Calculated properties

Task: estimate the optB88-vdW result for pyrite-type TiO2 in Pa-3 (at 8 GPa).
Answer: average volume per atom 9.5 Å3/atom
In experiments on TiO2 (P42/mnm) at ambient pressure, the volume is 10.41 Å³/atom (diffraction).

Task: estimate the DFT (r2SCAN) result for rhombohedral ordered In0.5Al0.5P0.25As0.75 in No. 160 (-1.6% biaxial strain parallel to (11-20)).
Answer: N(E) within ~0.2 eV of E_F 0.406 states/eV per atom, E(ε) − E(0) 3.714 meV/atom and avg. in-plane stress (+ = tension) -2.039 GPa

Task: estimate the DFT (r2SCAN) result for cubic TiFeLaPbO6 in No. 216.
Answer: density 7.456 g/cm3, mean distance to the closest neighbouring atom 2.116 angstrom, unit-cell edge length a 7.864 angstrom and mean bond length between the Pb site and its 12 nearest neighbours 2.780 angstrom

Task: estimate the HSE06@PBE result for wurtzite-derived magnesium germanium nitride (-0.75% strain applied along the [001] axis).
Answer: calculated band-gap energy 4.08 eV
Experiment gives MgGeN2 (Pna21) a band gap of 4.28 eV (film, optical transmittance).

Q: What does DFT-PBE give for cubic Zn2Nb in No. 227?
A: The polycrystalline shear modulus in the Voigt-Reuss-Hill approximation is 85.86 GPa, the Hill Young's modulus E_H is 214.4 GPa, the C11 is 264.8 GPa, the C12 is 81.04 GPa, the C44 is 82.06 GPa and the isotropic Poisson ratio (VRH) is 0.249.

Task: estimate the PW91 result for rhombohedral BiK4AsCl12 in No. 166.
Answer: calculated band-gap energy 0.00 eV

Task: estimate the DFT (r2SCAN) result for monoclinic ordered Ge0.5Si0.5O2 in No. 5 (uniaxial ε_[001] = +4.5%, ε_⊥ = 0).
Answer: E(ε) − E(0) 2.580 meV/atom and σ (uniaxial, tension positive) 1.489 GPa

Task: estimate the DFT-PBEsol result for trigonal WAl in No. 156.
Answer: average volume per atom 15.6 Å3/atom

Task: estimate the PET-OMAD-S (machine-learned potential) result for InBPAs in P3m1 (+0.8% biaxial strain in the (10-10) plane).
Answer: E(ε) − E(0) 1.256 meV/atom and avg. in-plane stress (+ = tension) 1.354 GPa

Q: What does PW91 give for PbAl2ZrO6 in P4/mmm?
A: The average volume per atom is 10.5 Å3/atom.

Task: estimate the DFT-PBE result for cubic strontium plumbate (SrPbO3) in No. 221.
Answer: average volume per atom 15.8 Å3/atom
When SrPbO3 (Pnma) is measured, the volume is 14.54 Å³/atom (diffraction).

Task: estimate the DFT-PBEsol result for tetragonal RuTiSr2O6 in No. 87 (-3% biaxial (110) strain at constant perpendicular cell length).
Answer: N(E) within ~0.2 eV of E_F 0.534 states/eV per atom

Q: What does HSE06@PBE give for stibnite-type bismuth sulfide?
A: The calculated direct band gap is 1.838 eV.
Measurements on Bi2S3 (Pnma) find a smallest direct gap of 1.7 eV (electrodeposited film).

Task: estimate the MACE-MPA-0 (machine-learned potential) result for TiTaSe2Te2 in Pm.
Answer: min. optical phonon freq. at Γ (imag. as negative) 65.25 1/cm

Task: estimate the DFT-PBE result for Zn4PtSeTe4 in P4mm.
Answer: average volume per atom 24.2 Å3/atom

Task: estimate the SCAN result for RbBiSe2 in R-3m (remark: doubtful).
Answer: hole effective mass m_h* harmonically averaged over directions 0.817 mₑ